Computed values

formula, symmetry, case, functional, remark, volume per atom [Å³/atom], measured
HgB2GeO6, R-3, -2.25% biaxial strain in the (11-20) plane, GGA-PBEsol, -, 9.8, -
Nb3Si5C8, P3m1, at 4 GPa, SevenNet-l3i5 (machine-learned potential), -, 11.6, -
Pd3Al, I4/mmm, -, MEAM (force field), -, 13.9, -
La3Ni2N6, I4/mmm, -, GGA-PBEsol, -, 12.9, -
K2NaZrOF5, I4mm, -, r²SCAN, -, 15.7, -
CaMn2Sb2, P-3m1, -, GGA-PBEsol, not the ground state; doubtful, 23.0, -
Rb2AgF5, P4/mmm, -1% uniaxial strain along [100], r²SCAN, -, 19.4, -
KO3Br, P2_1/m, -, AM05, -, 19.1, KO3Br (R3m): volume 16.95 Å³/atom (diffraction)
η-Cu2In, P63/mmc, -, AM05, -, 14.7, -
Hf2MoAs6, C222, -, r²SCAN, -, 17.3, -
Cd3SSe2, P3m1, +1.2% uniaxial strain along [0001], r²SCAN, -, 27.9, -
WMoGeSi3, P4mm, -, GGA-PBEsol, -, 13.7, -
beta-GaS, P63/mmc, -0.75% uniaxial strain along [11-20], HSE06+D3, -, 21.9, unstrained GaS (P63/mmc): volume 21.57 Å³/atom (diffraction)
Be3Zn3S4Te2, P3m1, -, HSE, -, 19.8, -
MoTa2Se4, C2/m, -, PET-OMat-S (machine-learned potential), -, 19.5, -
IrAl8, I4/mmm, -, mBEEF, -, 15.1, -
CIN, R3m, -, LDA, -, 22.7, -
Ta2Se3, P2_1/m, +0.75% biaxial strain in the (100) plane, HISS, -, 20.2, -
Y4Ag3Cd, P4/mmm, -, GGA-PBEsol, -, 23.5, -
Ti8Co3Cu, C222, -, PET-OMat-S (machine-learned potential), -, 14.9, -
FeSnPb, Ima2, spins ferromagnetic, HISS, -, 22.1, -
Ni3Al5, C2/m, -1.5% biaxial strain in the (001) plane, r²SCAN, -, 12.7, -
C4H12P10S8, P-1, at 2 GPa, r²SCAN+D3(BJ), -, 14.6, -
HfNbInC, P-3m1, -, r²SCAN+SOC, -, 16.6, -
GdH3, P6_3/mmc, +2% biaxial strain in the (0001) plane, GGA-PBEsol, -, 10.0, unstrained GdH3 (P-3c1): volume 10.13 Å³/atom (diffraction)
Cu2Te, Cmcm, +2% biaxial strain in the (010) plane, r²SCAN+D3(BJ), -, 19.4, -
Ba2MgN6C6O6, R-3, -, HSE, -, 11.5, "volume 11.37 Å³/atom (153 K, diffraction)"
MgTiO3, Cmcm, -, r²SCAN, -, 9.7, MgTiO3 (R-3): volume 10.25 Å³/atom (diffraction)
ScIn3AlN5, Imm2, -, SevenNet-l3i5 (machine-learned potential), -, 14.6, -
LuNi4Ga2Al, R-3m, -, r²SCAN, -, 13.7, -
TiRh3, Pm-3m, -, r²SCAN, -, 14.0, volume 13.96 Å³/atom (diffraction)
ScAuSn, P-62m, -, r²SCAN, -, 21.1, ScAuSn (F-43m): volume 22.04 Å³/atom (diffraction)